First-principles data

Bi [P4/nmm], at 1.5 GPa / SCAN (remark: doubtful) / V/N: 33.1 Å3/atom; vs experiment: Bi (R-3m) at ambient pressure: volume 35.38 Å³/atom (diffraction)
stumpflite (PtSb) / r2SCAN meta-GGA / V/N: 20.9 Å3/atom; vs experiment: volume 20.20 Å³/atom (diffraction)
lithium iridate (Li2IrO3) [C2/m] / PET-OMat-S (machine-learned potential) / V/N: 13.2 Å3/atom
AlIn2N3 [I-4m2] / DFT (PBEsol) / V/N: 13.6 Å3/atom
NbO10Ta3 [Pm], -0.5% uniaxial deformation along [010] / DFT (PBE) / V/N: 14.1 Å3/atom
CuLiNa2Se2 [P-6m2] / DFT (PBEsol) / V/N: 19.7 Å3/atom
MoTaW2 [Pmmm] / DFT (PBEsol) / V/N: 16.0 Å3/atom
Pb2Se3Sn [P-3m1], at a pressure of 3 GPa / MACE-MPA-0 (machine-learned potential) / V/N: 27.7 Å3/atom
Al4BN6Sc [P3m1] / MACE-MPA-0 (machine-learned potential) / V/N: 10.5 Å3/atom
Ga2In2P3Sb [Cmm2] / DFT (PBE) / V/N: 26.0 Å3/atom
indium oxide (In2O3) [Pbca] / DFT (PBE) / V/N: 13.1 Å3/atom; vs experiment: In2O3 (R-3c): volume 12.61 Å³/atom (diffraction)
As2GaPSb2 [Immm], at a pressure of 2 GPa / PET-OMAD-S (machine-learned potential) / V/N: 20.9 Å3/atom
TiWO5 [Amm2], -3.6% biaxial strain in the (001) plane / PET-OMat-S (machine-learned potential) / V/N: 12.9 Å3/atom
tetragonal perovskite barium titanate, (100)-plane biaxial strain: +1.5% / DFT (PBE) / V/N: 13.8 Å3/atom; vs experiment: unstrained BaTiO3 (P4mm): volume 12.81 Å³/atom (298 K, diffraction)
Ir2Ni6Si3Ta [Pm] / PET-OMat-S (machine-learned potential) / V/N: 12.3 Å3/atom
rhombohedral aluminum carbide [R-3m] / DFT (PBE) / V/N: 11.5 Å3/atom; vs experiment: volume 11.42 Å³/atom (diffraction)
AuIn4Ni7 [P-6m2], at a pressure of 16 GPa / MACE-MPA-0 (machine-learned potential) / V/N: 13.5 Å3/atom
Al2Ga3InN6 [P-4m2], (110)-plane biaxial strain: -0.75% / PET-OMat-S (machine-learned potential) / V/N: 11.9 Å3/atom
Ge2Ni5Ru3Si2 [P3m1] / r2SCAN meta-GGA / V/N: 12.0 Å3/atom
AlCu [Pm-3m] / DFT (PBE) / V/N: 13.4 Å3/atom; vs experiment: AlCu (C2/m): volume 14.03 Å³/atom (diffraction)
Cu3SSe2 [P3m1] / SevenNet-l3i5 (machine-learned potential) / V/N: 19.0 Å3/atom
Mg4SeTe3 [P-43m] / DFT (PBEsol) / V/N: 31.4 Å3/atom
ScTaO4 [P-4m2] / MACE-MPA-0 (machine-learned potential) / V/N: 10.8 Å3/atom
AlAsGaSb [R3m], (0001)-plane biaxial strain: +0.8% / PET-OMat-S (machine-learned potential) / V/N: 27.4 Å3/atom
epsilon-cobalt monosilicide, (111)-plane biaxial strain: +0.8% / PET-OMat-S+D3(BJ) (machine-learned potential) / V/N: 10.6 Å3/atom
η-AuSn4 [Ccce], (001)-plane biaxial strain: -0.5% / DFT (PBEsol) / V/N: 24.7 Å3/atom; vs experiment: unstrained AuSn4 (Aea2): volume 24.84 Å³/atom (diffraction)
lanthanum lutetium oxide (LaLuO3) [P3m1], (0001)-plane biaxial strain: +1% / DFT (PBEsol) / V/N: 14.4 Å3/atom
aluminum tantalate (AlTaO4) [P-4m2] / SevenNet-l3i5 (machine-learned potential) / V/N: 10.1 Å3/atom; vs experiment: AlTaO4 (C2/m): volume 11.73 Å³/atom (diffraction)
titanium monosilicide (TiSi) [Cmmm] / LAK / V/N: 14.7 Å3/atom
CCrPTi [Pm] / PW91 / V/N: 11.7 Å3/atom
Al3As7Ga4 [R3m] / DFT-LDA / V/N: 22.3 Å3/atom
AuCuPd2Sn2 [P-3m1] / PET-OMat-S (machine-learned potential) / V/N: 17.6 Å3/atom